LuOs2Si2 (I4/mmm): calculated and measured properties

Lattice constant a
- calculated, r²SCAN: 4.153 Å
- calculated, GGA-PBE: 4.156 Å
- calculated, GGA-PBEsol: 4.101 Å
- measured: 4.12 Å

Lattice constant c
- calculated, GGA-PBEsol: 9.536 Å
- calculated, r²SCAN: 9.47 Å
- calculated, GGA-PBE: 9.583 Å
- measured: 9.573 Å